Q: What does PET-OMAD-S (machine-learned potential) give for hafnium zirconium bismuth phosphide (Hf3ZrBi2P2) (space group P3m1)?
A: The C44 is 104.9 GPa, the Poisson's ratio (Voigt–Reuss–Hill average) is 0.280, the longitudinal sound velocity vl (polycrystalline) is 4.217 km s⁻¹, the aggregate shear-wave velocity VS is 2.330 km s⁻¹ and the elastic Debye temperature θD is 280.8 K.

Task: estimate the TM result for ruthenium palladium silicide (Ru5PdSi4) (space group P4/mmm).
Answer: mean density of states in a window of roughly ±0.2 eV centred on EF 0.663 states/eV per atom

Q: What does PET-OMAD-S (machine-learned potential) give for In4SbAs3 (space group Pm-3m)?
A: The enthalpy of formation is -0.01 eV atom⁻¹.

Q: What does GGA-PBEsol give for LaRu2GeP (space group I4mm)?
A: The lowest q = 0 optical phonon frequency ν_opt (minus sign if imaginary) is 116.1 1/cm, the basal-plane ρe-ph at 300 K is 42.15 micro-ohm cm, the c-axis electron-phonon resistivity at 300 K is 13.35 micro-ohm cm, the dimensionless electron–phonon coupling λel-ph is 0.377 and the electron mean free path at 300 K is 6.956 nm.

Q: What does MACE-MPA-0 (machine-learned potential) give for PtNi3O6 (space group R3) (+3% biaxial strain in the (0001) plane)?
A: The volume per atom is 10.6 Å^3/atom.

Task: estimate the HSE result for copper mercury aluminum telluride (CuHg2AlTe4) (space group I-4).
Answer: computed minimum direct band gap 0.962 eV and reciprocal of the direction-averaged inverse hole effective mass 0.170 mₑ

Task: estimate the r²SCAN result for CaGe4O9 (space group C2) (+1% biaxial strain in the (010) plane).
Answer: static εr 12.1

Task: estimate the LDA result for Rb2PdSeS (space group C2/m).
Answer: reciprocal of the direction-averaged inverse hole effective mass 1.308 mₑ and mixing energy relative to Rb2PdS2 and Rb2PdSe2 in the Immm structure 5.036 meV/atom

Task: estimate the LDA result for SiBr4 (space group I-42m) (under an applied pressure of 4 GPa) (remark: without LO-TO splitting).
Answer: ω_max(Γ) 483 1/cm

Task: estimate the HSE result for calcium ruthenium zinc boride (CaRu2Zn2B) (space group P4/mmm).
Answer: computed energy band gap 0.00 eV

Q: What does MACE-MPA-0 (machine-learned potential) give for Sc3SeP2 (space group Immm)?
A: The enthalpy of formation is -1.61 eV atom⁻¹.

Task: estimate the BEEF-vdW result for In3AlAs3Sb (space group Pmm2) (remark: without LO-TO splitting).
Answer: ω_max(Γ) 317 1/cm

Q: What does evGW0@r2SCAN give for Rb2NaInI4 (space group P2/m)?
A: The computed energy band gap is 4.69 eV.

In the lab, InS (orthorhombic, Pnnm) shows a band gap of 2.11 eV (single crystal, 10 K, optical absorption).
Q: What does r2SCAN+D3(BJ) give for indium sulfide (InS) (space group P-6m2)?
A: The computed energy band gap is 1.24 eV.

Q: What does PET-MAD-S 1.6 (machine-learned potential) give for Tl2H2I3Br (space group Fmm2) (biaxially strained by +1% in the (001) plane)?
A: The lowest q = 0 optical phonon frequency ν_opt (minus sign if imaginary) is 17.02 1/cm.

Task: estimate the OFR2 result for hafnium tantalum titanium nitride (HfTa2Ti3N6) (space group P-6m2).
Answer: volume per atom 10.2 Å^3/atom

Task: estimate the r²SCAN result for iron cobalt nickel silicide (Fe6CoNi2Si3) (space group Imm2).
Answer: mass per unit volume 7.462 g cm⁻³, average distance from each atom to its closest neighbor 2.412 Å, cell parameter a 3.968 Å, lattice parameter b 11.90 Å, unit cell dimension c 5.615 Å and mean Co–neighbor distance (8 nearest neighbors) 2.408 Å

Task: estimate the HSE12 result for Al3NPAs (space group P3m1) (+1% biaxial strain in the (11-20) plane).
Answer: volume per atom 17.6 Å^3/atom

Q: What does GGA-PBEsol give for KSrCO3F (space group P-6m2)?
A: The lowest q = 0 optical phonon frequency ν_opt (minus sign if imaginary) is 60.02 1/cm.

Task: estimate the r²SCAN result for In2Ga3P3As2 (space group R3m).
Answer: enthalpy of formation -0.41 eV atom⁻¹

Q: What does HISS give for Au3SeF2 (space group Immm)?
A: The computed energy band gap is 0.00 eV.

Task: estimate the r2SCAN+rVV10 result for sodium silver platinum chloride (NaAgPtCl6) (space group P312).
Answer: enthalpy of formation -0.99 eV atom⁻¹

Q: What does TM give for the Sc-In-Sn-Al compound ScInSnAl (space group Pmmm)?
A: The volume per atom is 20.7 Å^3/atom.

Q: What does r²SCAN give for strontium aluminum niobium oxide (Sr2AlNbO6) (space group Fm-3m) (remark: doubtful: two programs disagree under PBEsol)?
A: The lowest q = 0 optical phonon frequency ν_opt (minus sign if imaginary) is 44.72 1/cm.